First-principles data

* Cr5B3 (I4/mcm): PBE0 average volume per atom 9.3 Å³/atom [measured: volume = 9.91 Å³/atom (diffraction)]
* KSb5S8 (Pc): r2SCAN meta-GGA average volume per atom 27.1 Å³/atom
* Rb(H$_2$SeO$_3$)(HSeO$_3$) (P2$_1$2$_1$2$_1$): PBE+D3 average volume per atom 14.0 Å³/atom [measured: volume = 13.74 Å³/atom (diffraction)]
* CuAl2-type Mn$_2$B: DFT (PBEsol) average volume per atom 8.5 Å³/atom [measured: volume = 9.29 Å³/atom (diffraction)]
* CsLiSO$_4$ (Pnma): rVV10 average volume per atom 16.0 Å³/atom [measured: volume = 16.19 Å³/atom (diffraction)]
* YAg2 (I4/mmm): r2SCAN+rVV10 average volume per atom 20.9 Å³/atom
* tetragonal CsPb2Br5 (I4/mcm): BLYP average volume per atom 41.7 Å³/atom
* Zr$_5$Sn$_3$ (P6$_3$/mcm): MACE-MPA-0 (a learned potential that was trained on PBE), at its own relaxed structure and not DFT's average volume per atom 23.1 Å³/atom
* Ag$_5$IO$_6$ (R$\bar{3}$c): optB86b-vdW average volume per atom 13.7 Å³/atom [measured: volume = 13.63 Å³/atom (diffraction)]
* Cs$_2$ZnSn$_3$Se$_8$ (P2$_1$2$_1$2$_1$): DFT (PBE) (remark: it relaxed far from the starting structure) average volume per atom 36.8 Å³/atom [measured: volume = 32.44 Å³/atom (293 K, diffraction)]
* Heusler Ru$_2$HfSn: LAK average volume per atom 17.0 Å³/atom
* Heusler Co$_2$FeGe (Fm$\bar{3}$m): AM05 average volume per atom 11.2 Å³/atom
* D022 VNi$_3$ (I4/mmm): BLYP average volume per atom 11.7 Å³/atom [measured: volume = 11.14 Å³/atom (diffraction)]
* orthorhombic Mo$_2$C: HSE06 hybrid DFT average volume per atom 12.2 Å³/atom
* LaCuOS (P4/nmm): B3LYP average volume per atom 17.9 Å³/atom [measured: volume = 17.00 Å³/atom (diffraction)]
* Cr23C6 (Fm-3m): BEEF-vdW average volume per atom 10.2 Å³/atom [measured: volume = 10.41 Å³/atom (diffraction)]
* KSi$_2$P$_3$ (C2/c): DFT (PBEsol) average volume per atom 22.2 Å³/atom [measured: volume = 22.44 Å³/atom (296 K, diffraction)]
* Heusler Ni$_2$TaAl: vdW-DF-cx average volume per atom 13.0 Å³/atom
* CsMnBr$_3$ (P6$_3$/mmc): revPBE average volume per atom 38.4 Å³/atom [measured: volume = 32.76 Å³/atom (diffraction)]
* 2H-WSe$_2$ (P6$_3$/mmc): r2SCAN meta-GGA average volume per atom 21.9 Å³/atom [measured: volume = 20.15 Å³/atom (diffraction)]
* tetragonal WB: r2SCAN, at 300 K with vibrations average volume per atom 10.4 Å³/atom [measured: volume = 10.27 Å³/atom (diffraction)]
* L12 ErPt$_3$: rev-vdW-DF2 average volume per atom 16.9 Å³/atom [measured: volume = 16.63 Å³/atom (diffraction)]
* Zn$_3$In$_2$S$_6$ (P3m1): HSE06 hybrid DFT average volume per atom 21.8 Å³/atom [measured: volume = 22.29 Å³/atom (diffraction)]
* D022 VAl$_3$ (I4/mmm): vdW-DF2 average volume per atom 15.1 Å³/atom